Simulation summary

With AM05, we obtain for Au3Cd [Pm-3m] (at 12 GPa) an atomic volume of 16.3 Å³ per atom. In the lab, Au3Cd (P4/mmm) at ambient pressure shows a volume of 17.46 Å³/atom (diffraction).